Task: estimate the r2SCAN result for TlCoCl3 (P63/mmc) ((10-10) plane strained biaxially by -2.4%) (remark: doubtful: the cells may be in different spin or electronic states, so their differences needn't come from the stated change; without LO-TO splitting).
Answer: highest Γ-point phonon frequency 295 cm-1

Task: estimate the HSE06 result for NbCr2C2N (Amm2) (remark: without LO-TO splitting).
Answer: highest Γ-point phonon frequency 687 cm-1

Q: What does r2SCAN give for PtAu2 (C2/m) (-1.2% uniaxial deformation along [100]) (remark: without LO-TO splitting)?
A: The highest Γ-point phonon frequency is 161 cm-1.

Task: estimate the r2SCAN result for Na2LiRhH6 (P-3m1) (-0.8% biaxial strain in the (0001) plane) (remark: without LO-TO splitting).
Answer: highest Γ-point phonon frequency 1922 cm-1

Q: What does HSE06+D3 give for AuAsS2 (Pm) (in the unit cell of AuPS2) (remark: without LO-TO splitting)?
A: The highest Γ-point phonon frequency is 461 cm-1.

Task: estimate the r2SCAN+D3(BJ) result for BiSBr (P63mc) (remark: without LO-TO splitting).
Answer: highest Γ-point phonon frequency 264 cm-1
As measured, BiSBr (Pnma) has a highest zone-centre phonon of 286.7 cm⁻¹ (Raman spectroscopy).

Q: What does r2SCAN give for BaCu4As2 (Cmmm) (P = 5 GPa) (remark: without LO-TO splitting)?
A: The highest Γ-point phonon frequency is 269 cm-1.

Q: What does rVV10 give for BiSbTe3 (P2/m) (remark: without LO-TO splitting)?
A: The highest Γ-point phonon frequency is 146 cm-1.
Measurements on BiSbTe3 (alloy, R-3m) find a highest zone-centre phonon of 155.5 cm⁻¹ (Raman).